First-principles data

In experiments on NaBH4 (P42/nmc), a = 4.332, c = 5.869 Å (10 K, neutron powder diffraction). At the revPBE+D3 level, tetragonal NaBH₄ (P4₂/nmc, no. 137) shows an a-axis lattice constant of 4.226 Å and a cell length c of 5.761 Å.

Experimentally, LaPO4 (P21/c) has a volume of 12.66 Å³/atom (diffraction). According to rev-vdW-DF2, LaPO₄ (P2₁/c, no. 14) has a V/N of 12.8 Å³/atom.

Experiment gives LiNbO3 (R3c) a = 5.148 Å (trigonal, single crystal). According to LAK, ferroelectric LiNbO₃ (R3c, no. 161) has an a-axis lattice constant of 5.163 Å and a cell length c of 14.066 Å.

As measured, AsI3 (R-3) has a volume of 40.19 Å³/atom (diffraction). According to r2SCAN meta-GGA, AsI₃ (R3̄, no. 148) has a V/N of 42.1 Å³/atom.

When AgGaTe2 (I-42d) is measured, the refractive index is 3 (infrared refractive index) and the size of the birefringence is 0.038 (at 1300 nm). According to r2SCAN with spin-orbit coupling, chalcopyrite AgGaTe₂ (r2SCAN+rVV10 optimized structure) (remark: by independent particles and with the shift to HSE06's gap, at long wavelengths) has an optical index n of 3.05 and a birefringence δ of 9.4e-05.

Measurements on CrCl3 (rhombohedral low-temperature phase, R-3) find a saturation moment per atom of 0.75 μB (in a saturating field, 2 K, magnetization). At the vdW-DF2 level, monoclinic CrCl₃ shows a net spin moment of 0.75 μB/atom.

In the lab, Sn (Fd-3m) shows a zone-centre LO phonon of 6 THz (α, 90 K, inelastic neutron scattering). At the revPBE+D3 level, alpha-Sn (Fd3̄m, no. 227) (remark: the same as without the splitting, since it has no polar mode) shows a highest phonon frequency as q → 0 including the nonanalytic term of 185 cm-1.

Measurements on ZrW2O8 (P213) find a volume of 17.44 Å³/atom (diffraction). According to HSEsol, ZrW2O8 (P213) has a V/N of 17.4 Å³/atom.

According to HSE06 hybrid DFT, zinc-blende BeS (F4̄3m, no. 216) has a V/N of 14.3 Å³/atom.

Experimentally, LiH (Fm-3m) has a C44 of 46.37 GPa (single crystal, 298 K, 7Li isotope, adiabatic). According to DFT (PBE), B1 LiH has an elastic stiffness coefficient c33 of 82.9 GPa, an elastic stiffness coefficient c44 of 48.6 GPa and an elastic stiffness coefficient c66 of 48.6 GPa.

As measured, GaN (P63mc) has a refractive index of 2.33. At the revPBE+D3 level, wurtzite GaN (P63mc) (remark: of the electrons alone, at long wavelengths) shows an optical index n of 2.42 and a birefringence δ of 0.0387.

In experiments on Ni2MnGa (Fm-3m), a = 5.825 Å (L2_1, 298 K). According to DFT (PBE), Ni2MnGa (Fm-3m) has an a-axis lattice constant of 5.804 Å.

Experiment gives ThS (Fm-3m) a volume of 22.80 Å³/atom (diffraction). At the DFT (PBE) level, ThS (Fm-3m) shows a V/N of 23.4 Å³/atom.

As measured, V2O3 (R-3c) has a formation enthalpy of -290 kcal/mol (298 K). According to revPBE+D3, corundum-type V₂O₃ has a formation energy from the elements of -2.15 eV/atom.

When SrWO4 (I41/a) is measured, the highest zone-centre phonon is 921 cm⁻¹ (room-temperature Raman scattering). According to PET-MAD, harmonic, on a structure that the potential relaxed and DFT didn't, scheelite SrWO4 (I41/a) (remark: without LO-TO splitting) has a highest phonon wavenumber at q = 0 (without LO–TO splitting) of 929 cm-1.

In the lab, Sr2Si5N8 (Pmn21) shows an optical gap of 4.4 eV (approximate, reflection spectrum). According to BLYP, Sr2Si5N8 (Pmn21) has a theoretical smallest direct gap of 3.26 eV.